Simulation summary

formula  space group  theory  result  experiment
NaIBr6  R-3  PBEsol  shear modulus (Hill average) 5.13 GPa; Young's modulus (Hill average) 13.55 GPa; elastic constant C11 21.14 GPa; elastic constant C12 8.26 GPa; elastic constant C13 8.09 GPa  -
HfNb2V3N6  P312  MACE-MPA-0 (machine-learned potential)  shear modulus (Hill average) 107.4 GPa; Young's modulus (Hill average) 285.2 GPa; elastic constant C11 410.2 GPa; elastic constant C12 178.7 GPa; elastic constant C13 210.6 GPa; elastic constant C33 471.3 GPa  -
Ru6Ge2Si  P-6  MACE-MPA-0 (machine-learned potential)  shear modulus (Hill average) 70.90 GPa; Young's modulus (Hill average) 192.2 GPa; elastic constant C11 279.6 GPa; elastic constant C12 175.1 GPa; elastic constant C13 190.2 GPa; elastic constant C33 330.2 GPa  -
PtNi3Ge2Si2  Amm2  SevenNet-0 (machine-learned potential)  shear modulus (Hill average) 26.14 GPa; Young's modulus (Hill average) 74.35 GPa; Poisson's ratio (Hill average) 0.422; longitudinal speed of sound in a polycrystal 4.657 km/s; transverse speed of sound in a polycrystal 1.710 km/s; elastic Debye temperature 244.0 K  -
Pb4SSeTe2  R3m  MACE-MPA-0 (machine-learned potential)  shear modulus (Hill average) 21.17 GPa; Young's modulus (Hill average) 54.25 GPa; elastic constant C11 68.16 GPa; elastic constant C12 24.37 GPa; elastic constant C13 32.04 GPa; elastic constant C33 58.93 GPa  -
SrAl2GaGe  Imm2  PET-MAD-S 1.6 (machine-learned potential)  shear modulus (Hill average) 26.81 GPa; Young's modulus (Hill average) 68.83 GPa; Poisson's ratio (Hill average) 0.284; longitudinal speed of sound in a polycrystal 4.527 km/s; transverse speed of sound in a polycrystal 2.487 km/s; elastic Debye temperature 295.7 K  -
NbRu2  I4/mmm  PET-OMat-S (machine-learned potential)  shear modulus (Hill average) 69.39 GPa; Young's modulus (Hill average) 189.4 GPa; elastic constant C11 408.5 GPa; elastic constant C12 106.1 GPa; elastic constant C13 187.1 GPa; elastic constant C33 320.9 GPa  -
Cd2HgZnSe4  P-4m2  Stillinger-Weber (force field)  shear modulus (Hill average) 26.76 GPa; Young's modulus (Hill average) 69.25 GPa; elastic constant C11 98.62 GPa; elastic constant C12 30.74 GPa; elastic constant C13 40.47 GPa; elastic constant C33 82.97 GPa  -
BaRu2AsP  I4mm  PET-OMAD-S (machine-learned potential)  shear modulus (Hill average) 46.31 GPa; Young's modulus (Hill average) 117.4 GPa; elastic constant C11 183.1 GPa; elastic constant C12 69.28 GPa; elastic constant C13 55.66 GPa; elastic constant C33 87.73 GPa  -
Cd2As3P  C2  PBEsol  shear modulus (Hill average) 22.07 GPa; Young's modulus (Hill average) 57.17 GPa; highest zone-centre vibration of the computed cell 361.7 cm⁻¹; energy of mixing from CdAs2 and CdP2 in the I4122 structure 11.05 meV/atom; Poisson's ratio (Hill average) 0.295; longitudinal speed of sound in a polycrystal 3.694 km/s  -
LaNbGe  P4/nmm  PET-OMat-S (machine-learned potential)  shear modulus (Hill average) 16.67 GPa; Young's modulus (Hill average) 45.21 GPa; elastic constant C11 82.44 GPa; elastic constant C12 77.96 GPa; elastic constant C13 32.66 GPa; elastic constant C33 55.59 GPa  -
BaCuGe3  I4mm  SevenNet-0 (machine-learned potential)  shear modulus (Hill average) 12.92 GPa; Young's modulus (Hill average) 35.74 GPa; elastic constant C11 69.05 GPa; elastic constant C12 50.11 GPa; elastic constant C13 40.18 GPa; elastic constant C33 62.25 GPa  -
SrIrZn2  R3m  PET-OMat-S (machine-learned potential)  shear modulus (Hill average) 21.84 GPa; Young's modulus (Hill average) 57.57 GPa; elastic constant C11 118.7 GPa; elastic constant C12 66.57 GPa; elastic constant C13 17.28 GPa; elastic constant C33 70.88 GPa  -
CaPd2GeSi  I4mm  MACE-MPA-0 (machine-learned potential)  shear modulus (Hill average) 32.20 GPa; Young's modulus (Hill average) 86.12 GPa; elastic constant C11 134.8 GPa; elastic constant C12 43.52 GPa; elastic constant C13 78.25 GPa; elastic constant C33 133.1 GPa  -
Pt9Al2Sn  P-3m1  PET-OMat-S (machine-learned potential)  shear modulus (Hill average) 71.63 GPa; Young's modulus (Hill average) 192.2 GPa; elastic constant C11 308.6 GPa; elastic constant C12 154.4 GPa; elastic constant C13 142.1 GPa; elastic constant C33 326.0 GPa  -
Mg2Sc2Cu3Zn  P-4m2  PET-OMat-S (machine-learned potential)  shear modulus (Hill average) 32.89 GPa; Young's modulus (Hill average) 85.96 GPa; elastic constant C11 129.8 GPa; elastic constant C12 29.81 GPa; elastic constant C13 62.45 GPa; elastic constant C33 97.59 GPa  -
Sc2Pd3In2  R-3m  MACE-MPA-0 (machine-learned potential)  shear modulus (Hill average) 30.20 GPa; Young's modulus (Hill average) 81.08 GPa; elastic constant C11 137.3 GPa; elastic constant C12 69.79 GPa; elastic constant C13 55.87 GPa; elastic constant C33 136.2 GPa  -
BeCdZn2Se4  Pmm2  PET-OMat-S (machine-learned potential)  shear modulus (Hill average) 26.69 GPa; Young's modulus (Hill average) 69.09 GPa; Poisson's ratio (Hill average) 0.294; longitudinal speed of sound in a polycrystal 4.258 km/s; transverse speed of sound in a polycrystal 2.299 km/s; elastic Debye temperature 267.3 K  -
Zr3MnO  Pm-3m  PET-OMat-S (machine-learned potential)  shear modulus (Hill average) 51.82 GPa; Young's modulus (Hill average) 136.6 GPa; elastic constant C11 194.3 GPa; elastic constant C12 90.88 GPa; elastic constant C44 51.87 GPa; Poisson's ratio (Hill average) 0.318  -
Al5P3Bi2  R3m  PET-OMat-S (machine-learned potential)  shear modulus (Hill average) 27.77 GPa; Young's modulus (Hill average) 71.55 GPa; elastic constant C11 90.58 GPa; elastic constant C12 32.39 GPa; elastic constant C13 38.11 GPa; elastic constant C33 111.6 GPa  -
InAl2PN2  P3m1  PET-MAD-S 1.6 (machine-learned potential)  shear modulus (Hill average) 53.75 GPa; Young's modulus (Hill average) 141.3 GPa; elastic constant C11 203.7 GPa; elastic constant C12 77.44 GPa; elastic constant C13 77.88 GPa; elastic constant C33 280.1 GPa  -
rock-salt RbCl  Fm-3m  r2SCAN  shear modulus (Hill average) 8.38 GPa; Young's modulus (Hill average) 21.59 GPa; elastic constant C11 40.92 GPa; elastic constant C12 4.97 GPa; elastic constant C44 4.74 GPa  shear modulus 7.63 GPa, Young's modulus 21 GPa (cubic, polycrystal, 293 K), C11 36.1 GPa (cubic, 298 K), C12 6.49 GPa (NaCl structure, single crystal, 4.2 K, adiabatic), C44 4.6 GPa (rocksalt)
La2InGa3Al4  Amm2  MACE-MPA-0 (machine-learned potential)  shear modulus (Hill average) 31.24 GPa; Young's modulus (Hill average) 81.24 GPa; highest zone-centre vibration of the computed cell 291.5 cm⁻¹; energy of mixing from LaGa2Al2 and LaIn2Al2 in the I4/mmm structure -0.529 meV/atom; Poisson's ratio (Hill average) 0.300; longitudinal speed of sound in a polycrystal 4.460 km/s  -
Cs5H3F2  C2/m  PET-MAD-S 1.6 (machine-learned potential)  shear modulus (Hill average) 8.84 GPa; Young's modulus (Hill average) 21.88 GPa; Poisson's ratio (Hill average) 0.238; longitudinal speed of sound in a polycrystal 2.554 km/s; transverse speed of sound in a polycrystal 1.497 km/s; elastic Debye temperature 159.6 K  -